Formula; Space group; System; measured; Functional; Remark; Result
Ir3 O8 Ru1; Cmmm; fluorine-for-oxygen substitution (F(O)) (site 3 of 3), with 6.25% fluorine; -; PBE; -; "lattice parameter a 6.402 Å; lattice constant b 6.475 Å; unit cell dimension c 6.353 Å; average distance from the impurity site to the 3 nearest atoms 2.106 Å; relative change in volume per atom 1.167 %"
Mg8SiGe3; Pm-3m; -; -; PET-MAD-S 1.6 (machine-learned potential); -; "transverse elastic wave velocity in the polycrystal 4.053 km s⁻¹; Debye temperature from elastic wave velocities 478.6 K"
ordered Ba0.75Sr0.25; Fm-3m; (110) surface, film 6.8 angstroms in thickness; -; PBE+D3(BJ); -; workfunction 2.43 eV
Cd2HgS2Se; Cm; -; -; r²SCAN; -; average volume per atom 26.7 Å^3/atom
BaSi2; I41/amd; (110) surface, 8.3 Å film; -; r2SCAN+rVV10; -; workfunction 3.22 eV
skutterudite-type NiP3; -; -; -; LDA; -; DOS within ~0.4 eV of E_F 0.413 states/eV per atom
C3 Si2; I-4m2; neutral vacant carbon site (Va(C)) (site 4 of 4), 50-atom cell, C-rich growth conditions; -; PBEsol+D3; doubtful: it includes the strain energy of another functional's geometry; energy of formation 3.28 eV
A15 V3Ge; -; silicon-for-germanium substitution (Si(Ge)), substitution level 1/8; -; PBEsol; -; ΔE_sub -0.54 eV
Ge1 Zr1; P63/mmc; (10-10) surface, film 9.9 angstroms in thickness; -; PBE; -; "avg. NN distance r_NN 2.732 Å; slab thickness between the outermost nuclei 8.445 Å; separation of the closest pair of atoms 2.719 Å"
ordered Sn0.5Ge0.5O2; P-421m; (001) surface, film 18.3 angstroms in thickness; -; HSE06; -; valence band maximum below the vacuum level 7.07 eV
Hf2 Si8 Ti1 V1; Cm; -; -; PET-MAD-S 1.6 (machine-learned potential); -; bulk modulus K 136 GPa
Cl6 Cs1 Pd1 Rb1; F-43m; neutral vacant rubidium site (Va(Rb)), calculated in a cell of 36 atoms; -; PBEsol; doubtful; cell spin magnetic moment 0.994 μ_B
Cd1 Sb1; Pbca; (001) surface, film 12.8 angstroms in thickness; -; PBEsol; -; "avg. NN distance r_NN 2.779 Å; slab thickness between the outermost nuclei 10.72 Å; separation of the closest pair of atoms 2.749 Å"
Al4 Co3; Cm; (010) surface, film 4.1 angstroms in thickness; -; LDA; -; DOS within ~0.2 eV of E_F 1.329 states/eV per atom
Al2 N1 P1; P3m1; (11-20) surface, film 3.5 angstroms in thickness; -; HSE06; -; calculated smallest direct gap 3.668 eV
Hf5 N5 O2; C2/m; zirconium-for-hafnium substitution (Zr(Hf)) (next to 4 N and 2 O), substitution level 1/15; -; r²SCAN; doubtful: it includes the strain energy of another functional's geometry; ΔE_sub 0.18 eV
Al4 As2 Ga1 P3; Cm; neutral native arsenic interstitial (As(i)), calculated in a cell of 30 atoms; -; PBE; doubtful: the moment doesn't fit the electron count, so bands are partly filled on this k-mesh; "cell spin magnetic moment 0.666 μ_B; maximum local spin moment 0.115 μ_B"
Ga1 In2 P3; P3m1; neutral antisite indium on the gallium sublattice (In(Ga)), calculated in a cell of 24 atoms; -; PBE+D3(BJ); -; "calculated max. energy gap near E_F 0.858 eV; calculated HOMO-LUMO gap 0.858 eV"
Ge2SSe; Pmn21; -; -; rev-vdW-DF2; -; heat of formation -0.32 eV/atom
rhombohedral LiNbO3; R3c; -; volume 10.62 Å³/atom (diffraction); PET-OMat-S+D3(BJ) (machine-learned potential); -; average volume per atom 10.7 Å^3/atom
Hf1 Si4 Ti2 Zr1; P-1; -; -; r²SCAN; -; DOS within ~0.4 eV of E_F 0.335 states/eV per atom
wurtzite AlSb; -; (11-20) surface, film 6.5 angstroms in thickness; -; r²SCAN; -; "avg. NN distance r_NN 2.653 Å; slab thickness between the outermost nuclei 4.820 Å; separation of the closest pair of atoms 2.631 Å"
O'3-NaNiO2; C2/m; -; -; optB88-vdW; doubtful: the average over energy may be far from the value at the Fermi level itself, and can even change the other way; spin polarization near E_F 93.27 %
Al1 Ga1 O3; Cm; -; Al1 Ga1 O3 (alloy, R-3c): band gap 6.45 eV (film, XPS energy-loss onset); HSE06@PBE; -; "calculated max. energy gap near E_F 4.671 eV; calculated HOMO-LUMO gap 4.671 eV"
ZrGa2-type TiAl2; -; neutral interstitial oxygen (O(i)), calculated in a cell of 36 atoms; -; PBEsol; -; DOS within ~0.4 eV of E_F 0.489 states/eV per atom
ordered Cd0.5Hg0.5Te; P4/mmm; -; -; LDA; -; average volume per atom 26.4 Å^3/atom
Ni1 Pt1 Si2; Pmn21; -; -; PBE; -; DOS within ~0.2 eV of E_F 0.300 states/eV per atom
Cd2 O4 Si1; Pbam; (010) surface, film 9.7 angstroms in thickness; -; r²SCAN; -; surface energy per unit area 1.45 J m-2
ordered Mg0.25Zn0.75Se; P-43m; -; -; WC; -; CBM effective mass 0.11 mₑ
Pb1 Te1; Fm-3m; antimony-for-tellurium substitution (Sb(Te)), substitution level 1/16; -; PBEsol; doubtful: it includes the strain energy of another functional's geometry; ΔE_sub 1.22 eV
RbSn2AsBr2; P-6m2; neutral Sn interstitial, 24-atom cell, from the pure elements; -; PBE; doubtful; energy of formation 1.00 eV
Al1 As1; -; -; volume 22.67 Å³/atom (diffraction); LAK; -; average volume per atom 23.5 Å^3/atom